NiCuRu2 in P3m1, No. 156; DFT (PBEsol); elastic constant C13: 150.0 GPa; elastic constant C33: 409.3 GPa; elastic constant C44: 82.09 GPa; Drude plasma energy (mean over directions): 5.559 eV; Drude plasma energy (in the basal plane): 5.824 eV; Drude plasma energy (along c): 4.990 eV
bct Sn in I4/mmm; DFT (PBE); volume: 28 Å³/atom [lab value: volume = 29.51 Å³/atom (diffraction)]